Computed values

## Hf$_2$(CN$_2$)N$_2$ in No. 164
r²SCAN results
volume per atom: 12.3 Å^3/atom

## MnP-type palladium monosilicide in No. 62
r²SCAN results
volume per atom: 14.8 Å^3/atom
lab value: volume = 14.51 Å³/atom (diffraction)

## Ce$_2$Cu$_2$Hg in No. 65
r²SCAN results
volume per atom: 22.9 Å^3/atom

## CaPtSi$_3$ in No. 107
r²SCAN results
volume per atom: 17.6 Å^3/atom

## VB$_2$O$_4$ in No. 60
r2SCAN+U results
volume per atom: 10.1 Å^3/atom

## spinel tricobalt tetraselenide
r2SCAN+rVV10 results
volume per atom: 17.5 Å^3/atom
lab value: Co3Se4 (C2/m): volume = 16.29 Å³/atom (diffraction)

## Fe10AlB3 in Fm-3m
r²SCAN results
volume per atom: 10.8 Å^3/atom

## CaCdTe$_2$ in No. 122
r2SCAN+rVV10 results
volume per atom: 39.0 Å^3/atom